Simulation summary

According to Boltzmann equation in r²SCAN+rVV10, ScSb3Te6 (space group R-3m) has a relative coherence contribution to the lattice thermal conductivity at 300 K (BTE, r2SCAN) of 13.72 %, a lattice thermal conductivity anisotropy ratio κ_max/κ_min at 300 K (BTE, r2SCAN) of 3.01, a lattice contribution to the thermal conductivity along the least conducting axis at 300 K, calculated by solving the BTE with the r²SCAN functional of 0.63 W/(m·K), an average frequency-normalised phonon linewidth at 300 K (Boltzmann transport, r2SCAN) of 2.64 % and a r2SCAN BTE lattice thermal conductivity at 300 K, averaged over x, y and z of 1.48 W/(m·K).
At the r²SCAN with the coupling to phonons level, hexagonal YAuZn₄ (space group P6̄m2, no. 187) shows an electronic heat capacity coefficient γel (r2SCAN functional) of 7.68 mJ/(mol K²).
At the DFT (r2SCAN) level, defect chalcopyrite HgIn2Te4 (space group I-4) (remark: without LO-TO splitting) shows a highest-frequency Γ mode without LO–TO splitting of 173 1/cm.
According to DFT (r2SCAN), tetragonal Fe₄CoAl (space group P4/mmm, no. 123) has a heat of formation of -0.1 eV per atom.
At the hybrid DFT (HSE06) level, rhombohedral CdAlBiTe (space group R3m, no. 160) shows an ε(0) of 14.
According to DFT (r2SCAN), orthorhombic NbVO₅ (space group Pnma, no. 62) has a heat of formation of -2.7 eV per atom.
According to r²SCAN+rVV10, monoclinic SrAlTaO₅ (space group C2/c, no. 15) has a G of 59 GPa and a modulus of elasticity of 155 GPa.
According to DFT (r2SCAN), MgTaRu2 (space group Fm-3m) has a heat of formation of -0.4 eV per atom.
According to DFT (r2SCAN), hexagonal MnNiGe has a volumetric mass density of 7.89 g cm⁻³, a decomposition energy (negative if stable) of 39 meV atom⁻¹, an atomization energy per atom of 4.21 eV per atom and a D(EF) of 0.31 per eV per atom.
At the DFT (r2SCAN) level, U2RuGa8 (space group P4/mmm) shows an incompressibility of 101 GPa.
At the Boltzmann equation in r²SCAN level, monoclinic Ca₂Sn₃O₈ (space group C2/m, no. 12) shows a relative coherence contribution to the lattice thermal conductivity at 300 K (BTE, r2SCAN) of 2.56 %, a lattice thermal conductivity anisotropy ratio κ_max/κ_min at 300 K (BTE, r2SCAN) of 1.75, a smallest principal value of the lattice thermal conductivity tensor at 300 K calculated with the r²SCAN functional of 7.33 W/(m·K), an average frequency-normalised phonon linewidth at 300 K (Boltzmann transport, r2SCAN) of 1.28 % and a r2SCAN BTE lattice thermal conductivity at 300 K, averaged over x, y and z of 10.52 W/(m·K).
According to r²SCAN+rVV10, a hexagonal Y₁₀In₃Bi₃(101̄0) slab (space group P6̄2m, no. 189) has a work function Φ of 4.1 eV.
According to DFT (r2SCAN), orthorhombic RbSbTeO₆ (space group Imma, no. 74) has a magnetic moment of 0.0 μB per atom.
At the hybrid DFT (HSE06) level, RaSrTi2O6 (space group I4mm) shows an electronic part of the relative permittivity (εel) of 4.77, a lowest zone-center optical phonon frequency of -66 1/cm and a maximum zone-center phonon frequency with LO-TO splitting of 815 1/cm.
At the DFT (r2SCAN) level, Sc4Co3Al16 (space group P4/mmm) shows an incompressibility of 106 GPa.
At the r²SCAN+rVV10 level, orthorhombic SrSc₂S₄ (space group Pnma, no. 62) shows a κL along the highest-κ direction at 300 K (r2SCAN, BTE) of 6.51 W/(m·K).
When VSe2 (P-3m1) is measured, the work function is 5 eV (film, 1 layer, 300 K, synchrotron photoemission). According to r²SCAN+rVV10, a 1T-vanadium(IV) selenide(0001) slab has a work function Φ of 5.4 eV.
At the HSE06, on the structure from r²SCAN+U, of the electrons alone, at long wavelengths level, orthorhombic LiV₂O₅ (space group Pmn2₁, no. 31) shows a birefringence magnitude of 0.356 and an optical refractive index of 2.027.
According to r²SCAN+rVV10, orthorhombic Y₃Cu₂ (space group Cmmm, no. 65) has a heat of formation of -0.1 eV per atom.
At the DFT (r2SCAN) level, Mg4Au2In5 (space group P2/m) shows a volumetric mass density of 7.40 g cm⁻³, a decomposition energy (negative if stable) of 17 meV atom⁻¹, an atomization energy per atom of 2.62 eV per atom and a D(EF) of 0.31 per eV per atom.
According to HSE06 without spin-orbit coupling, averaged at 300 K, over all directions, orthorhombic distrontium germanide (carriers: holes) has an average hole effective mass (HSE06, no SOC) of 0.534 mₑ.
At the r²SCANh level, chalcopyrite BeSnAs2 (space group I-42d) shows a heat of formation of -0.3 eV per atom.
As measured, YSe (Fm-3m) has a volume of 23.19 Å³/atom (diffraction). At the DFT (r2SCAN) level, rock-salt YSe (space group Fm-3m) shows an atomic volume of 24 Å³ per atom.
According to r²SCAN+U, orthorhombic NiTi₂O₅ (space group Cmcm, no. 63) (remark: without scattering by spins) has a lattice thermal conductivity along the a axis at 300 K from the Boltzmann transport equation with r2SCAN+U of 9.30 W/(m·K), a κ_lat,b (300 K, BTE, r²SCAN+U) of 8.63 W/(m·K), a r²SCAN+U Boltzmann transport lattice thermal conductivity κ_lat along [001] at 300 K of 8.68 W/(m·K), a lattice thermal conductivity along the most conductive direction at 300 K (BTE, r2SCAN+U) of 9.30 W/(m·K) and a directionally averaged isotopically pure lattice thermal conductivity κ_lat at 300 K from the Boltzmann transport equation with r²SCAN+U of 8.91 W/(m·K).